cubic In2Au (space group Fm-3m, cubic) by r²SCAN → formation energy -0.31 eV/atom [experiment: formation enthalpy = -0.26 eV/atom (298.15 K)]
orthorhombic RhGe (space group Pnma, orthorhombic) by r²SCAN → formation energy -0.56 eV/atom [experiment: formation enthalpy = -110 kJ/mol (by direct synthesis calorimetry)]